Computed values

Co3Pt3NiSn [Amm2, orthorhombic] by DFT-PBEsol => net magnetic moment 0.8 μB per atom
IrCo3Ru [R3m, rhombohedral] by mBEEF => net magnetic moment 1.3 μB per atom
Ni3AuAl2 [P6/mmm, hexagonal], on the lattice of Ni3AuIn2 by EV93 (remark: doubtful) => net magnetic moment 0.0 μB per atom
CrSBr [Pmmn] by DFT-HSE06 => net magnetic moment 1.0 μB per atom [experiment: saturation moment per atom 0.9167 μB (orthorhombic layered van der Waals, single crystal, in a saturating field, magnetization)]